Simulation summary

trigonal Na3Cl2I (P-3m1), (0001)-plane biaxial strain: +2.4% / PBEsol / calculated smallest direct gap: 2.981 eV
moschelite (HgI), under an applied pressure of 2 GPa / GW (G0W0 from PBE) / calculated smallest direct gap: 2.418 eV
orthorhombic AlB3N4 (Imm2) / r2SCAN / calculated smallest direct gap: 3.366 eV
tetragonal ordered Ba0.5Sr0.5ZrO3 (P4/mmm) / r2SCAN / calculated smallest direct gap: 4.087 eV
rhombohedral InS (R3m) / HSE06@PBE / calculated smallest direct gap: 1.336 eV [observed: InS (Pnnm): smallest direct gap 2.45 eV (single crystal, 290 K, electroreflectance)]
InGaO3 (Cm) / PBE0@PBE / calculated smallest direct gap: 3.836 eV [observed: InGaO3 (β-Ga2O3 type, C2/m): band gap 3.3 eV (approximate)]
rhombohedral ordered In0.5Ga0.5Se (R3m), +4.5% [1-100] uniaxial strain / PBE0@PBE (remark: doubtful: a single step from semilocal orbitals may not be sound here) / calculated smallest direct gap: 1.010 eV
MoS2, ultrathin sheet, uniaxially strained by +2% along a shortest lattice vector / HSE06 / calculated smallest direct gap: 2.048 eV
orthorhombic SnSi2O6 (C222), fixed GeSi2O6 cell / HSE06@PBE / calculated smallest direct gap: 5.308 eV
rutile TiO2 (P42/mnm), -2% biaxial strain in the (001) plane / r2SCAN / calculated smallest direct gap: 2.269 eV [observed: unstrained TiO2 (rutile, P42/mnm): smallest direct gap 3.2 eV]
B3AlN2P2 (P3m1) / PBE / calculated smallest direct gap: 0.691 eV
orthorhombic ordered CsTa0.5Nb0.5O3 (Pmm2), (001) plane strained biaxially by -3.6%, remaining dimensions unchanged / HSE06@PBE / calculated smallest direct gap: 4.297 eV